PET-OMAD-S (machine-learned potential) predicts that Zr3Pd4BiAs3 [I222] has a polycrystalline shear wave velocity of 2.054 km/s and a Debye temperature from elastic constants of 249.7 K. PBEsol gives Au₂SbAsS₄ [P1] a polycrystalline shear wave velocity of 1.323 km/s and a Debye temperature from elastic constants of 151.7 K. PBEsol predicts that SrZrSi2O7 [Cmcm] has a polycrystalline shear wave velocity of 3.070 km/s and a Debye temperature from elastic constants of 435.4 K. PET-OMat-S (machine-learned potential) predicts that Zr3Hf2TiGe2Si [Amm2] has a polycrystalline shear wave velocity of 2.866 km/s and a Debye temperature from elastic constants of 354.6 K. PET-OMAD-S (machine-learned potential) predicts that Ta₂Nb₄Mo₃W₃ [I4/mmm] has a polycrystalline shear wave velocity of 2.101 km/s and a Debye temperature from elastic constants of 277.6 K. PBEsol predicts that Ga2TaNbO8 [Cmmm] has a polycrystalline shear wave velocity of 3.803 km/s and a Debye temperature from elastic constants of 569.7 K. MACE-MPA-0 (machine-learned potential) gives Al3Bi2SbO6 [C2/m] a polycrystalline shear wave velocity of 2.815 km/s and a Debye temperature from elastic constants of 393.0 K. PET-OMAD-S (machine-learned potential) predicts that ZrTiZn₁₀ [C2/m] has a polycrystalline shear wave velocity of 2.572 km/s and a Debye temperature from elastic constants of 347.9 K. HSEsol predicts that Ca₂Ru₄Ge₂AsP [Amm2] has a polycrystalline shear wave velocity of 3.320 km/s and a Debye temperature from elastic constants of 427.5 K. PBEsol gives InGaS₂Te [Cc] a polycrystalline shear wave velocity of 1.770 km/s and a Debye temperature from elastic constants of 191.9 K. HISS predicts that RbCuZnSe₂ [Cmme] has a polycrystalline shear wave velocity of 1.359 km/s and a Debye temperature from elastic constants of 152.0 K. Measurements on Ga2O3 (C2/m) find a Debye temperature of 738 K. PBEsol predicts that α-Ga₂O₃ has a polycrystalline shear wave velocity of 3.852 km/s and a Debye temperature from elastic constants of 600.7 K. PET-MAD-S 1.6 (machine-learned potential) predicts that HfZr₂Zn₃Al₆ [C2/m] has a polycrystalline shear wave velocity of 3.437 km/s and a Debye temperature from elastic constants of 444.2 K. PET-MAD-S 1.6 (machine-learned potential) predicts that LaYTl₂Te₃S [Pm] has a polycrystalline shear wave velocity of 1.620 km/s and a Debye temperature from elastic constants of 163.5 K. PBEsol predicts that LiBaAgVSe4 [I-4] has a polycrystalline shear wave velocity of 1.599 km/s and a Debye temperature from elastic constants of 183.1 K. Stillinger-Weber (force field) predicts that Hg₆Se₄TeS [Cm] has a polycrystalline shear wave velocity of 1.497 km/s and a Debye temperature from elastic constants of 163.9 K. PBEsol predicts that BeHgCdS₃ [Imm2] has a polycrystalline shear wave velocity of 2.070 km/s and a Debye temperature from elastic constants of 251.7 K. PBEsol predicts that B7NP6 [I-4m2] has a polycrystalline shear wave velocity of 6.750 km/s and a Debye temperature from elastic constants of 1007 K. PBEsol gives ZnSiSb2 [Pna21] a polycrystalline shear wave velocity of 2.481 km/s and a Debye temperature from elastic constants of 273.7 K. PET-MAD-S 1.6 (machine-learned potential) gives Ca₂Cu₄SeS₃ [Cm] a polycrystalline shear wave velocity of 2.609 km/s and a Debye temperature from elastic constants of 333.1 K. Experiment gives Zr2Ni0.5Fe0.5 (alloy, I4/mcm) a Debye temperature of 232 K (calorimetric, T^3 term of low-temperature heat capacity in 9 T). PBEsol gives Zr₄FeNi [P4/mmm] a polycrystalline shear wave velocity of 2.354 km/s and a Debye temperature from elastic constants of 302.4 K. HSE06 gives GaAl2BN4 [Pm] a polycrystalline shear wave velocity of 5.597 km/s and a Debye temperature from elastic constants of 878.4 K. PBEsol predicts that MgCdHgSe₃ [Cm] has a polycrystalline shear wave velocity of 1.600 km/s and a Debye temperature from elastic constants of 177.5 K. optPBE-vdW predicts that Mg₃HfZrTiN₆ [C2] has a polycrystalline shear wave velocity of 4.780 km/s and a Debye temperature from elastic constants of 706.7 K.